Calculated properties

DFT (PBE) run on HfO9Sr3Zr2 in Cmmm finished: volume per atom = 14.5 Å³ per atom
DFT (PBE) run on CoRh in R-3m finished: magnetic moment = 1.21 μ_B/atom
DFT (PBEsol) run on Co5FeMnPt in Pmmm finished: volume per atom = 11.2 Å³ per atom
DFT (PBEsol) run on B2CS in R3m (remark: without LO-TO splitting) finished: maximum zone-center phonon frequency (no LO-TO splitting) = 1031 1/cm
DFT (PBEsol) run on SnGe in F-43m, at 4.5 GPa finished: electronic DOS g(EF) = 0.024 states/eV per atom
PBE+D3 run on wurtzite BeO in P63mc, +2.4% biaxial strain in the (10-10) plane finished: E_strained − E_unstrained = 11.20 meV/atom, average in-plane normal stress (+ tensile, − compressive) = 11.12 GPa
PET-OMat-S (machine-learned potential) run on BaLi2O7Ta2 in I4/mmm, under uniaxial strain of -1.5% in the [110] direction finished: volume per atom = 12.4 Å³ per atom
PBE0 run on Cu2O in Pn-3m finished: calculated band gap = 2.74 eV [experiment: band gap = 2.2 eV (cuprite)]
DFT (PBEsol) run on AlAs2P in P-3m1 finished: DOS near EF (about ±0.2 eV) = 0.235 states/eV per atom
DFT (PBE) run on α-Zr in P63/mmc, under uniaxial strain of -1% in the [11-20] direction finished: volume per atom = 23.3 Å³ per atom [experiment: unstrained Zr (P63/mmc): volume = 23.28 Å³/atom (diffraction)]
MACE-MPA-0 (machine-learned potential) run on Al4AsInSb4 in R3m finished: formation energy from the elements = -0.18 eV atom⁻¹
PET-OMAD-S (machine-learned potential) run on BaCaPd4P4 in I4/mmm finished: polycrystalline shear modulus in the Voigt-Reuss-Hill approximation = 45.18 GPa, polycrystalline Young's modulus (Hill) = 118.8 GPa, elastic stiffness c11 = 175.2 GPa, elastic stiffness c12 = 77.30 GPa, elastic stiffness c13 = 64.02 GPa, elastic stiffness c33 = 204.1 GPa
r2SCAN meta-GGA run on KS3I in R3m (remark: doubtful: so small a gap may close between the k-points) finished: calculated band gap = 0.06 eV
DFT (PBEsol) run on Cr3PSi in P-421m finished: volume per atom = 13.1 Å³ per atom
DFT-LDA run on B5In3N8 in Pmm2, pressure: 1 GPa finished: volume per atom = 10.5 Å³ per atom
DFT (PBE) run on O3SrTi in R3m finished: formation energy from the elements = -3.16 eV atom⁻¹ [experiment: O3SrTi (Pm-3m): formation enthalpy = -1672.4 kJ/mol (298 K)]
DFT-LDA run on BaCaO6Ti2 in P4/mmm, P4/mmm site ordering, fraction of unlike pairs = 67% finished: volume per atom = 11.7 Å³ per atom
DFT (PBEsol) run on AuBiNa4S4 in C2/m, under uniaxial strain of -3.6% in the [010] direction finished: volume per atom = 23.7 Å³ per atom
MACE-MPA-0 (machine-learned potential) run on GaP in R-3m, (0001)-plane biaxial strain: +3.6%, cell clamped out of plane finished: E_strained − E_unstrained = 27.95 meV/atom, average in-plane normal stress (+ tensile, − compressive) = 5.250 GPa
mBJ run on GaInO6Sc2 in R3, +4.5% shear, axes [0001] and [11-20] finished: calculated band gap = 5.67 eV
SevenNet-l3i5 (machine-learned potential) run on La2O2Sb in I4/mmm finished: volume per atom = 23.2 Å³ per atom
DFT (PBEsol) run on Pb3SeTe2 in C2/c finished: ρ_calc = 8.334 g cm⁻³, avg. NN distance rNN = 3.115 Å, lattice parameter a = 7.746 Å, unit cell dimension b = 13.45 Å, unit cell dimension c = 7.757 Å, lattice angle β of the conventional cell = 109.5 degrees
PBE+U run on F5Li5Ni2O2 in I4/mmm finished: magnetic moment = 0.00 μ_B/atom
DFT (PBE) run on La2NiSiS6 in P4/mmm (remark: doubtful: it includes the strain energy of another functional's geometry) finished: formation energy from the elements = -1.09 eV atom⁻¹